DFT results

N in R-3c, +3.6% shear strain between [1-100] and [11-20] by r²SCAN+D4 → calculated minimum direct band gap 7.762 eV [expt.: N2 (Pa-3): optical gap 8.5 eV (film, 6 K, VUV absorption)]
tetragonal BaCu₂S₂, -0.75% uniaxial strain along [110] by PBE0 → calculated minimum direct band gap 1.608 eV [expt.: unstrained BaCu2S2 (α, Pnma): band gap 2.3 eV]
Tl2Te in P-3m1, +4.5% biaxial strain in the (0001) plane by HSE06 → calculated minimum direct band gap 1.312 eV, mean in-plane stress (negative in compression) 1.153 GPa
C₈H₁₂ in C2/c, at 6 GPa by GLLB-SC → calculated minimum direct band gap 8.876 eV
Cl₃Na in R-3m, -0.5% uniaxial strain along [1-100] by DSH → calculated minimum direct band gap 5.537 eV
C₂₆H₂₆Br₂N₂Se₃ in P-1 by LDA → calculated minimum direct band gap 0.830 eV
ordered ZnS₀.₆Se₀.₄ in R3m by vdW-DF2 → calculated minimum direct band gap 1.025 eV
BiSbTe₃, isolated sheet by HSE06@PBE → calculated minimum direct band gap 1.417 eV
Cs3K2AuP2 in R-3m by SCAN → calculated minimum direct band gap 1.575 eV
CrS₂ in Fmm2 by r²SCAN-L → calculated minimum direct band gap 0.933 eV
Be₃MgPo₄ in P-43m by HSE06 → calculated minimum direct band gap 2.014 eV
ordered In₀.₈₇₅Ga₀.₁₂₅P₀.₂₅As₀.₇₅ in Pmm2, -1% biaxial strain in the (001) plane by B3LYP → calculated minimum direct band gap 0.887 eV